First-principles data

formula & symmetry & system & theory & remark & theoretical band gap [eV] & experimental value \\
\hline
monoclinic Mg$_4$Ni$_3$ & C2/m, No. 12 & (001) biaxial strain, ε = -3% & PBEsol & - & 0.00 & - \\
orthorhombic Ta$_2$TiSi$_6$ & C222, No. 21 & uniaxially strained by -3% along [010], zero transverse strain & PBE & - & 0.00 & - \\
Ca2TiSnO6 & P4mm & on the lattice of Pb2TiSnO6 & HSE06 & - & 3.48 & - \\
hexagonal BaSnGe$_3$O$_9$ & P-6c2, No. 188 & external pressure of 8 GPa & PBEsol & - & 3.30 & - \\
monoclinic BaNi$_2$As$_2$ & C2/m, No. 12 & (001) biaxial strain, ε = +1.2% & PBE & - & 0.00 & unstrained BaNi2As2 (C2/m): band gap = 0 eV (a metal, no gap) \\
trigonal PbMg$_2$N$_2$ & P-3m1, No. 164 & - & PBEsol & - & 0.00 & - \\
AgGaSeTe & Cm & -2.4% uniaxial strain along [001], other dimensions held & r²SCAN+rVV10 & - & 0.00 & - \\
orthorhombic CdZnSi$_4$O$_{10}$ & Amm2, No. 38 & - & rSCAN & - & 3.29 & - \\
orthorhombic BaSrZr$_2$O$_6$ & Amm2, No. 38 & - & LDA & - & 3.14 & - \\
K2CdSe2O6 & R-3m & -1% biaxial strain in the (0001) plane & HSE06@PBE & - & 5.20 & unstrained K2CdSe2O6 (R-3m): band gap = 4.77 eV (powder, UV-vis diffuse reflectance) \\
orthorhombic BiSbSe$_3$ & Pnma, No. 62 & - & r²SCAN0 & - & 1.94 & - \\
monoclinic Sb$_8$Te$_3$Se$_9$ & Pm, No. 6 & uniaxial strain ε = +0.5% along [010] & PBE+D3(BJ) & - & 0.49 & - \\
orthorhombic TiTaN & Cmmm, No. 65 & sheared by +5.4% between the [100] and [001] axes & PW91 & - & 0.00 & - \\
Pb2Sn4SSe5 & Cm & -1.5% uniaxial strain along [001] & HSE06@PBE & doubtful: the gap is so narrow that the bands may be crossed or inverted & 0.03 & - \\
monoclinic In$_4$GaAlN$_6$ & Cm, No. 8 & uniaxial strain ε = -1% along [001] & PBEsol & - & 0.43 & - \\
WS$_2$ & - & 2D sheet & HSE06@PBE & - & 2.34 & - \\
Ga4TeSe3 & P3m1 & - & GW (G₀W₀@PBE) & - & 1.15 & - \\
trigonal GaScN$_2$ & P3m1, No. 156 & - & GW (G₀W₀@PBE) & - & 3.10 & - \\
rhombohedral TiVCN & R3m, No. 160 & - & SCAN & - & 0.00 & - \\
orthorhombic KScNb$_2$O$_6$ & Amm2, No. 38 & - & HSE06 & - & 0.00 & - \\
NaBiF2Br2 & P4mm & -1% biaxial strain in the (001) plane & PBE+D4 & - & 1.42 & - \\
monoclinic AlBNSb & Cm, No. 8 & - & r²SCAN+rVV10 & - & 0.00 & - \\
CdSeMoO$_6$ & - & 2D sheet, in-plane ε$_{xx}$ = ε$_{yy}$ = +0.5% & r²SCAN & - & 3.75 & - \\
orthorhombic ZrTi$_7$N$_4$ & Amm2, No. 38 & uniaxially strained by -3% along [001], zero transverse strain & r²SCAN & - & 0.00 & - \\